C22H4F10N4O2 (P-1): theory against experiment

Volume. Calculations give 10.47 Å³/atom with r²SCAN+rVV10. Experiment gives 11.19 Å³/atom (205 K, diffraction).